Calculations on a MoNaSeS(01-1) slab (No. 2) with r2SCAN+rVV10 yield a surface energy of 0.63 J/m². Calculations on PdF2 (No. 87) with DFT (r2SCAN) yield a volume of 17.5 Å³ per atom. Experimentally, PdF2 (P42/mnm) has a volume of 13.87 Å³/atom (diffraction). Calculations on TiGaF7 (No. 74) with DFT (r2SCAN) yield a net moment of 0.00 μB per atom. With RPBE, we obtain for an ordered Ca4YNi8Ge0.5Si1.5(100) slab (No. 14) an adsorption energy of N by RPBE of -0.69 eV. Calculations on Ti8Cd4N7 (No. 164) (face: (0 1 5)) with DFT (r2SCAN) yield a mean surface energy of the equilibrium shape of 0.78 J/m², a share of the equilibrium shape on its main form of face of 59 %, a flatness of the equilibrium shape of 3.07, an elongation of the equilibrium shape of 1, a sphericity of the equilibrium shape of 0.70 and a formation energy of a 5 nm particle of -1.362 eV per atom. Calculations on Al4Ge3O12 (No. 12) with hybrid DFT (HSE06) yield a computed least direct gap of 4.84 eV. Calculations on a neutral O vacancy (V_O) in cubic double perovskite OsBa2NaO6 with DFT (r2SCAN) yield a change of the net moment by a vacancy of 2.09 μB. Calculations on Al2Au7Re2Si2 (No. 139) with DFT (r2SCAN) yield a computed band gap of 0.00 eV. Calculations on ordered Sr0.5Ca2.5GeSe2S2 (No. 8) with r2SCAN+rVV10 yield a density of 3.65 g/cm³, an energy above competing phases of 59 meV/atom and a cohesive energy of 4.61 eV/atom. With r2SCAN+rVV10, we obtain for defect chalcopyrite In2CdTe4 a density of 5.73 g/cm³, an energy above competing phases of -18 meV/atom and a cohesive energy of 2.85 eV/atom. In the lab, it shows a density of 5.9 g/cm³ (defect chalcopyrite). Calculations on ordered GaSb0.75As0.25 (No. 186) with r2SCAN+rVV10 yield a net moment of 0.00 μB per atom. With DFT (r2SCAN), we obtain for CuCd15Ge15BiAs32 (No. 81) a shear modulus of 30 GPa and a Young's modulus of 78 GPa. Calculations on AlLiO2 (No. 141) (ion: O, by: vacancy, directions: 3) with a learned potential (on structures that it relaxed and DFT didn't) yield a migration barrier for O by vacancies in all three directions, by a learned potential of 2.40 eV. Calculations on Y3Ge4Br (No. 59) with r2SCAN+rVV10 yield a bulk modulus of 69 GPa. With DFT (r2SCAN), we obtain for SnBeZnSiN4 (No. 82) a net moment of 0.00 μB per atom. Calculations on In2Ti4N3 (R-3m) with DFT (r2SCAN) yield an energy above competing phases of 31 meV/atom and a states at Fermi level of 0.37 per eV per atom.